Calculated properties

At the DFT (r2SCAN) level, rhombohedral MgHfO2 (space group R3m) shows a calculated band-gap energy of 0.8 eV. At the DFT (r2SCAN) level, MoTc6C (space group P21) shows an incompressibility of 319 GPa. According to Boltzmann equation in r2SCAN, rhombohedral BeGaAsTe (space group R3m) (temperature: 300) has a κ_l,avg at room temperature (r²SCAN) of 40.5 W/m-K, a lowest directional κ_L at room temperature (r2SCAN, phonon BTE) of 34.84 W/m-K, a highest-to-lowest directional ratio of lattice thermal conductivity κ_l at room temperature obtained by solving the BTE with r2SCAN force constants of 1.24, a ⟨Γ/ω⟩ (phonon BTE, r2SCAN, 300 K) of 0.35 % and an off-diagonal share of the lattice thermal conductivity at room temperature from r2SCAN Boltzmann transport of 0.17 %. At the r2SCAN+DMFT at 600 K level, tetragonal ordered Ba0.5Sr0.5VO3 (space group P4/mmm) (double counting: following, bands: r2scan, kelvin: 600) (remark: with mostly assumed scattering) shows an electronic contribution to the thermal conductivity of the paramagnetic phase at 600 K (DMFT) of 14.9 W/m-K. According to r2SCAN+rVV10, orthorhombic Cs2PtTe2 (space group Immm) has a formation energy from the elements of -1.0 eV/atom. According to hybrid DFT (HSE06), BeSiSe3 (space group Cc) has a calculated band-gap energy of 2.1 eV. According to r2SCAN+rVV10, SrHf3S6 (space group C2/m) has a net spin moment of 0.0 Bohr magnetons per atom. At the DFT (r2SCAN) level, tetragonal Ta2CN (space group P4/mmm) shows a crystallographic density D_x of 14.83 g cm⁻³, a decomposition energy (negative if stable) of 178 meV per atom, a cohesive energy E_c of 7.92 eV/atom and a DOS(E_F) of 0.36 per eV per atom. According to r2SCAN+rVV10, the (001) surface plane of orthorhombic CsDyBi2Se5 (space group Pnma) (remark: 4f levels left out) has an ionization energy of 5.6 eV. According to hybrid DFT (HSE06), SnGeSe2 (space group R3m) has a calculated E_g^dir of 0.56 eV. At the r2SCAN+U level, orthorhombic YMoO3 (space group Pnma) shows a net spin moment of 0.0 Bohr magnetons per atom. At the r2SCAN+U level, CuPdPt2O7 (space group Cmmm) shows a formation energy from the elements of -0.6 eV/atom. According to DFT (r2SCAN), Al2O3 (space group P-3m1) has a net spin moment of 0.0 Bohr magnetons per atom. According to strained cells' stresses (r2SCAN+rVV10), Ge3Ir2Te3 (space group R-3) (temperature: 300, bands: hse06, carriers: holes, doping: 19) has a longitudinal elastic modulus (AMSET input) of 205 GPa. According to DFT-PBEsol, cubic Ba4Sn3SbO12 (space group Im-3m) has a formation energy from the elements of -2.2 eV/atom. According to hybrid DFT (HSE06), LiGaSi2SeS (space group P-3m1) has a calculated E_g^dir of 1.55 eV and a bandgap calculated with spin–orbit coupling (SOC) of 1.52 eV. According to r2SCAN+rVV10, orthorhombic ZrNb5InSb (space group Pmm2) has a mean atomic volume of 19 Å³/atom. At the r2SCAN+rVV10 level, HgIn2S4 (space group Fd-3m) shows a crystallographic density D_x of 5.74 g cm⁻³, a decomposition energy (negative if stable) of -32 meV per atom and a cohesive energy E_c of 3.26 eV/atom. Measurements on it find a density of 5.79 g/cm³ (spinel). At the r2SCAN+rVV10 level, cubic antimony dioxide (SbO2) (space group Fd-3m) shows a plasma frequency along the a axis of 0.48 eV, a plasma frequency along the b axis of 0.48 eV, a plasma frequency along the c axis of 0.48 eV and an ω_p (maximum over directions) of 0.48 eV. According to r2SCAN+U, of the electrons alone, at long wavelengths, zircon-type calcium chromate(VI) has a birefringence Δn of 0.104 and a refractive index n of 1.848. At the DFT (r2SCAN) level, monoclinic titanium(IV) oxide (TiO2) (space group C2/m) shows a mean atomic volume of 13 Å³/atom. As measured, TiO2 (P42/mnm) has a volume of 10.41 Å³/atom (diffraction). According to r2SCAN+rVV10, rhombohedral ZnInGa3ON4 (space group R3m) has a net spin moment of 0.0 Bohr magnetons per atom. At the DFT (r2SCAN) level, orthorhombic LaGaN2 (space group P212121) shows a G-modulus of 55 GPa and a Young's modulus of 145 GPa. According to DFT (r2SCAN), tetragonal TiCu3Si (space group P4/nmm) (spin-orbit: if heavy) has a line resistivity at 8 nm linewidth and 300 K (square cross-section, r2SCAN with any spin-orbit coupling correction) of 24.9 uOhm cm. According to DFT (r2SCAN), monoclinic Tm3O4F (space group C2/m) has an incompressibility of 152 GPa. At the hybrid DFT (HSE06) level, rhombohedral ScGaO3 (space group R3c) shows a calculated band-gap energy of 5.7 eV. According to DFT (r2SCAN), KMg3AlSi3O10(OH)2 (space group P1) has a clamped-ion dielectric permittivity ε(∞) of 2.47, a lowest Γ-point optical vibrational wavenumber of 78 cm⁻¹, a frequency of the highest optical mode at the Γ point (LO–TO splitting included) of 3888 cm⁻¹ and an average frequency of the IR-active modes of 163 cm⁻¹. At the hybrid DFT (HSE06) level, rhombohedral HgBe4Te4Se (space group R3m) shows a calculated band-gap energy of 2.0 eV. At the hybrid DFT (HSE06) level, rhombohedral Ni2InO4 (space group R-3m) (remark: the magnetic order is undecided) shows a net spin moment of 0.0 Bohr magnetons per atom. At the isotropic Eliashberg theory in r2SCAN level, ScSe (space group P63/mmc) shows a superconducting critical temperature T_c from the isotropic Eliashberg equations of 0.0 K. According to DFT (r2SCAN), TiNBr (space group P4/nmm) has a mean atomic volume of 22 Å³/atom. When TiNBr (Pmmn) is measured, the volume is 18.26 Å³/atom (diffraction). At the r2SCAN+U level, orthorhombic NiTi2O5 (space group Cmcm) shows a mean atomic volume of 11 Å³/atom.